chalcopyrite LiAlTe<sub>2</sub>; G₀W₀@r2SCAN (with r2SCAN's spin-orbit coupling added); computed minimum direct band gap (G0W0+SOC): 3.53 eV; computed ΔE<sub>g</sub> (direct minus fundamental, SOC-corrected G0W0): 0.00 eV
ordered Zr<sub>0.25</sub>Ti<sub>0.75</sub>N in Pm-3m; r2SCAN meta-GGA; formation energy per atom: -1.87 eV atom⁻¹
NiAu<sub>2</sub>F<sub>12</sub> in R-3; r2SCAN+rVV10; shear modulus: 16 GPa; Young modulus: 41 GPa
Ni<sub>4</sub>GaSi<sub>7</sub> in P-43m, interstitial H; r2SCAN meta-GGA; binding energy of an extra hydrogen atom to the host lattice: -1.68 eV; excess volume of the cell with one added H atom over the pristine cell: 5.5 Å^3; net cell magnetic moment change ΔM for one added H atom: 0.00 μB
Sc5Ir4Si10 in P4/mbm; r2SCAN meta-GGA; bulk modulus: 153 GPa
cubic SrTiO3 in Pm-3m; r2SCAN+rVV10; atomic volume: 11.8 Å3/atom [experiment: volume 11.85 Å³/atom (diffraction)]
Ca<sub>2</sub>ZnSn in Fm-3m; r2SCAN meta-GGA; atomic volume: 26.5 Å3/atom
NiHf<sub>2</sub>S<sub>4</sub> in P-3m1; r2SCAN meta-GGA; crystallographic density D<sub>x</sub>: 6.80 g cm⁻³; decomposition energy ΔE<sub>d</sub> (compound minus competing phases): 23 meV atom⁻¹; E<sub>coh</sub> per atom: 5.69 eV atom⁻¹; N(E<sub>F</sub>): 0.02 per eV per atom